Computed values

Within PBEsol on HSE06 bands+SOC, beryllium sulphide (BeS) (space group P3̄m1) (remark: doubtful) is found to have an electron mobility μe in the c direction at 300 K of 17.78 cm² V⁻¹ s⁻¹.
Within PBEsol on HSE06 bands+SOC, ordered Sn₀.₅Ge₀.₂₅Si₀.₂₅ (space group P4̄m2) (P = 8 GPa) is found to have an electron mobility μe in the c direction at 300 K of 2070 cm² V⁻¹ s⁻¹.
Within PBEsol on HSE06 bands+SOC, 1T-HfS2 (space group P-3m1) (at 4.5 GPa) (remark: doubtful) is found to have an electron mobility μe in the c direction at 300 K of 19.98 cm² V⁻¹ s⁻¹.
Within PBEsol on HSE06 bands+SOC, AlSi₂HS (space group P3m1) is found to have an electron mobility μe in the c direction at 300 K of 15.38 cm² V⁻¹ s⁻¹, a directionally averaged hole mobility at 300 K of 94.22 cm² V⁻¹ s⁻¹, a μh (⊥ c, 300 K) of 141.3 cm² V⁻¹ s⁻¹ and a μh (∥ c, 300 K) of 0.043 cm² V⁻¹ s⁻¹.
Within PBEsol on HSE06 bands+SOC, 2H-tungsten diselenide (space group P6₃/mmc) is found to have an electron mobility μe in the c direction at 300 K of 209.6 cm² V⁻¹ s⁻¹, a μe at 300 K (⊥ strained plane) of 209.6 cm² V⁻¹ s⁻¹, a directionally averaged hole mobility at 300 K of 448.9 cm² V⁻¹ s⁻¹, a μh (⊥ c, 300 K) of 510.3 cm² V⁻¹ s⁻¹, a μh (∥ c, 300 K) of 326.2 cm² V⁻¹ s⁻¹ and a hole mobility at 300 K averaged over directions in the strained plane of 510.3 cm² V⁻¹ s⁻¹. As measured, it has an electron mobility of 100 cm²/(V s), a hole mobility of 80 cm²/(V s) (1e+16 carriers per cm³, 295 K, Hall mobility, Hall coefficient and conductivity) and a hole mobility of 178 cm²/(V s) (4.3e+16 carriers per cm³, in the basal plane, 295 K, Hall mobility, van der Pauw Hall effect).
Within PBEsol on HSE06 bands+SOC, germanium monosulfide (GeS) (space group P3m1) (remark: doubtful) is found to have an electron mobility μe in the c direction at 300 K of 69.02 cm² V⁻¹ s⁻¹.